First-principles data

Within DFT-PBEsol, CoNiO2 (P4/mmm) (remark: not the ground state) is found to have a mean Fermi velocity of 1.805 10⁵ m/s, a spin polarisation near the Fermi level of -55.46 % and a largest spin moment on one atom of 2.241 μB.
Within DFT (r2SCAN), NbSi2Ti (Cmmm, No. 65) (keeping the HfTiSi2 lattice) (remark: doubtful) is found to have a mean Fermi velocity of 4.144 10⁵ m/s.
Within DFT (r2SCAN), AlCd2 (I4/mmm, No. 139) (keeping the AlAu2 lattice) (remark: doubtful) is found to have a mean Fermi velocity of 13.00 10⁵ m/s.
Within DFT (LDA), BNNiP (P-6m2, No. 187) (remark: doubtful) is found to have a mean Fermi velocity of 2.869 10⁵ m/s.
Bi2PbSi (P3m1, No. 156) was studied in DFT-PBE (remark: doubtful), where its mean Fermi velocity equals 7.914 10⁵ m/s.
Within DFT (r2SCAN), rock-salt CrN (Fm-3m, No. 225) (under uniaxial strain of -2% in the [111] direction) (remark: not the ground state) is found to have a mean Fermi velocity of 2.559 10⁵ m/s, a spin polarisation near the Fermi level of 74.82 % and a largest spin moment on one atom of 2.847 μB. In experiments on unstrained CrN (Fm-3m), the ordered moment is 2.4 μB (for Cr, in the orthorhombic phase below the Néel point, by neutron diffraction).
4H-Ag (relaxed from P63/mmc) was studied in DFT-PBEsol (remark: doubtful), where its mean Fermi velocity equals 13.68 10⁵ m/s.
hexagonal close-packed Cd (+2% (0001) biaxial strain) was studied in DFT (LDA) (remark: doubtful), where its mean Fermi velocity equals 12.40 10⁵ m/s and its energy relative to the unstrained cell equals 5.368 meV/atom.
Within PBE+D3(BJ), AgZn (R-3m, No. 166) (remark: doubtful) is found to have a mean Fermi velocity of 11.78 10⁵ m/s.
B2 CuPd (Pm-3m, No. 221) was studied in revPBE, where its mean Fermi velocity equals 3.879 10⁵ m/s.
hexagonal close-packed Pd (-2% (10-10) biaxial strain) was studied in DFT (r2SCAN) (remark: doubtful), where its mean Fermi velocity equals 2.530 10⁵ m/s.
Fe (Fm-3m) (+4.5% biaxial strain in the (110) plane) was studied in DFT-PBEsol, where its mean Fermi velocity equals 3.466 10⁵ m/s, its spin polarisation near the Fermi level equals 19.15 % and its largest spin moment on one atom equals 1.122 μB. In the lab, unstrained Fe (γ, Fm-3m) shows an ordered moment of 0.7 μB (for Fe, neutron diffraction).